Simulation summary

| crystal | symmetry | system | experiment | functional | remark | result |
|---|---|---|---|---|---|---|
| FeRh2S4 | P-1 | +1% uniaxial strain along [001] | - | HISS | doubtful: the result may owe much to the strain of another method's geometry | largest local magnetic moment (spin contribution) 1.757 μ_B |
| IrBaGe | P4/nmm | - | - | PET-MAD-S 1.6 (machine-learned potential) | - | arithmetic mean of the Voigt and Reuss shear moduli 17.64 GPa; Young's modulus (Voigt–Reuss–Hill average) 44.77 GPa; C11 99.96 GPa; C12 20.82 GPa; C13 12.78 GPa; C33 35.37 GPa |
| W2CdSrO8 | I-4 | - | - | GAM | - | electron effective mass m* 0.94 m_0 |
| Bi2AlGa | Ama2 | - | - | LDA | doubtful: it includes the strain energy of another functional's geometry | formation energy 0.05 eV atom⁻¹ |
| cubic perovskite BaMoO3 | Pm-3m | - | formation enthalpy = -1234 kJ/mol | HSE06 | - | formation energy -2.34 eV atom⁻¹ |
| BaYPt4 | F-43m | - | - | PET-OMAD-S (machine-learned potential) | - | formation energy -0.82 eV atom⁻¹ |
| NiFeHfSi2 | I-4m2 | - | - | PET-OMat-S (machine-learned potential) | without LO-TO splitting | ω_max(Γ) 510 1/cm |
| Bi2MgO6 | P42/mnm | +1% isotropic strain within the (001) plane | unstrained Bi2MgO6 (trirutile, P42/mnm): band gap = 1.66 eV (powder, UV-Vis diffuse reflectance) | r2SCANh | - | computed E_g 0.77 eV |
| Ga3V2 | P-1 | - | - | PET-MAD-S 1.6 (machine-learned potential) | - | mean atomic volume 14.3 A^3/atom |
| MgK2Br2Cl2 | I4/mmm | - | - | PET-MAD-S 1.6 (machine-learned potential) | - | formation energy -2.14 eV atom⁻¹ |
| NbSi2C3 | P3m1 | - | - | SevenNet-0 (machine-learned potential) | - | min. optical phonon freq. at Γ (imag. as negative) 52.82 1/cm |
| Al6NiCoPt2 | Pm | +1.5% isotropic strain within the (001) plane | - | r2SCAN | - | maximum first-shell bond length around platinum 2.942 Å; strain along the (001) plane normal -1.094 % |
| Al3In4P5As2 | R3m | +1% [11-20] uniaxial strain | - | PET-MAD-S 1.6 (machine-learned potential) | - | mean atomic volume 24.2 A^3/atom |
| AlLi2 | Cmcm | fixed Ti2Al cell | - | WC | doubtful: a control may not isolate what it is meant to, or may not be quite as described | near-Fermi-level density of states (DOS, window half-width ≈ 0.2 eV) 0.352 states/eV per atom |
| V2MnBaK2O8 | P-3m1 | +1% isotropic strain within the (11-20) plane | - | PBEsol | - | largest local magnetic moment (spin contribution) 3.965 μ_B; E_strained − E_unstrained 0.954 meV per atom; mean biaxial stress (tension positive) 1.334 GPa |
| BiGaCd2O6 | R3 | - | - | MACE-MPA-0 (machine-learned potential) | - | mean atomic volume 12.8 A^3/atom |